DFT results

* cadmium diphosphate (space group C2/m): HSE06 theoretical VBM–CBM gap 4.9 eV
* AgAl<sub>5</sub>S<sub>8</sub> (space group F-43m): r2SCAN theoretical VBM–CBM gap 1.9 eV
* LuYRh<sub>8</sub>B<sub>8</sub> (space group P-4m2): r2SCAN theoretical VBM–CBM gap 0.0 eV
* Zr<sub>4</sub>NbC<sub>5</sub> (space group I4/mmm): r2SCAN theoretical VBM–CBM gap 0.0 eV
* ordered Mg<sub>0.5</sub>Zn<sub>0.5</sub>SiAs<sub>2</sub> (space group I-4), start: r²SCAN: GW (G₀W₀@r2SCAN) theoretical VBM–CBM gap 2.0 eV
* MgV4O10 (space group P21/m): r2SCAN theoretical VBM–CBM gap 0.8 eV
* BiInS3 (space group Pnma): HSE06 with spin-orbit coupling theoretical VBM–CBM gap 1.7 eV [observed: BiInS3 (Pnma): band gap = 1.3 eV (film, 500 nm, optical absorption)]
* Y<sub>3</sub>Zn<sub>7</sub>Ga<sub>4</sub> (space group C2/m): r2SCAN theoretical VBM–CBM gap 0.0 eV
* Bi2Te2Se (space group R-3m): HSE06+D3 theoretical VBM–CBM gap 0.4 eV [observed: band gap = 0.3 eV (kawazulite, rhombohedral tetradymite-type, single crystal, 295 K, infrared reflectance with Kramers-Kronig analysis)]
* Ag<sub>2</sub>MgSnTe<sub>4</sub> (space group I-42m): r2SCAN theoretical VBM–CBM gap 0.4 eV
* MgP2O6 (space group C2/c): HSE06 theoretical VBM–CBM gap 7.9 eV
* skutterudite cobalt triarsenide: HSE06 theoretical VBM–CBM gap 0.6 eV [observed: band gap = 0.25 eV (skutterudite, approximate)]
* SrYAl3O7 (space group Cmm2): HSE06 theoretical VBM–CBM gap 6.0 eV
* SrAu<sub>2</sub>O<sub>4</sub> (space group I4<sub>1</sub>/a): HSE06 theoretical VBM–CBM gap 3.3 eV
* ordered ZnSn<sub>0.5</sub>Ge<sub>0.5</sub>P<sub>2</sub> (space group I-4): G0W0 with spin-orbit coupling theoretical VBM–CBM gap 1.9 eV
* InGeSe (space group R-3m): HSE06 theoretical VBM–CBM gap 0.8 eV